Simulation summary

vdW-DF2, Reuss's bound, as under hydrostatic pressure run on alpha-beryllium hydride (space group Ibam) finished: bulk elastic modulus = 23 GPa
r2SCAN run on La4Ni3O10 (space group Cmce) finished: enthalpy of formation = -2.69 eV per atom
HSE06 run on ZrAu2 (space group I4/mmm) finished: volume per atom = 18.7 Å³ per atom
HSEsol run on ErCl3 (space group C2/m) finished: volume per atom = 32.1 Å³ per atom
PET-OMat (a learned potential that was trained on PBE), at its own relaxed structure and not DFT's run on rocksalt thorium monocarbide (space group Fm-3m) finished: volume per atom = 19.2 Å³ per atom
BEEF-vdW run on L12 Mn3Ir finished: lattice constant a = 3.719 angstrom; vs experiment: a = 3.77 Å
AM05 run on half-Heusler titanium cobalt antimonide finished: volume per atom = 16.4 Å³ per atom
r²SCAN+D3 run on cubic germanium telluride (space group Fm-3m) finished: enthalpy of formation = -0.01 eV per atom; vs experiment: GeTe (R3m): formation enthalpy = -49.5 kJ/mol (powder, 298 K)